{"formula": "Mn2FeAl3", "sg": "P4/mmm, No. 123", "case": "+1% (001) biaxial strain", "xc": "r2SCAN", "density of states within about 0.4 eV of the Fermi energy [states/eV per atom]": 0.604, "largest single-site spin moment (m_max) [μ_B]": 2.423}
{"formula": "TiNbMn4", "sg": "F-43m, No. 216", "xc": "RPA@PBEsol", "remark": "doubtful: it includes the strain energy of another functional's geometry", "heat of formation [eV atom⁻¹]": -0.23}
{"formula": "Ti2CrCN2", "sg": "Fmm2, No. 42", "xc": "r2SCAN", "longest Ti bond length in the first coordination shell [Å]": 2.180}
{"formula": "MgNi2", "sg": "Pnma, No. 62", "xc": "r2SCAN", "density of states within about 0.4 eV of the Fermi energy [states/eV per atom]": 0.914, "VRH shear modulus G [GPa]": 58.46, "Hill-averaged Young's modulus [GPa]": 152.3, "Poisson's ratio (Hill)": 0.302, "vL (polycrystal) [km/s]": 5.695, "transverse acoustic velocity vT in polycrystalline form [km/s]": 3.032}
{"formula": "B19 TiAu", "case": "uniaxial strain ε = -1.5% along [010]", "xc": "r2SCAN", "cell length a [Å]": 4.617, "length of lattice vector b [Å]": 2.939, "lattice parameter c [Å]": 4.959, "mass density [g/cc]": 12.08, "average distance from each atom to its closest neighbor [Å]": 2.831, "minimum first-shell distance around Au [Å]": 2.831, "lab value": "TiAu (orthorhombic Pmma): a = 4.622, b = 2.914, c = 4.897 Å (5 K, neutron powder diffraction, on the paper's own axes)"}
{"formula": "RbVN2", "sg": "Fd-3m", "xc": "HSE06", "average volume per atom [A^3/atom]": 17.3}
{"formula": "Fe4N3", "sg": "I4/mmm, No. 139", "case": "AFM, alternating (100) planes", "xc": "r2SCAN", "density of states within about 0.4 eV of the Fermi energy [states/eV per atom]": 0.713, "largest single-site spin moment (m_max) [μ_B]": 2.618}
{"formula": "K2SrCd2Te4", "sg": "C2/m, No. 12", "xc": "PBEsol", "calculated energy band gap [eV]": 1.27}
{"formula": "Mg2Hg6S5Se3", "sg": "P3m1, No. 156", "case": "+2.4% (11-20) biaxial strain", "xc": "PBEsol", "average volume per atom [A^3/atom]": 26.6}
{"formula": "In4Al2N3Sb3", "sg": "P3m1, No. 156", "case": "pressure: 1.5 GPa", "xc": "SCAN", "density of states within about 0.4 eV of the Fermi energy [states/eV per atom]": 0.335}
{"formula": "Fe3GeO4", "sg": "I-42m, No. 121", "xc": "PBEsol", "remark": "not the ground state", "magnetic moment [μ_B/atom]": 1.50}
{"formula": "CaNiSi2", "sg": "P6_3/mmc, No. 194", "xc": "HSE06", "average volume per atom [A^3/atom]": 17.3}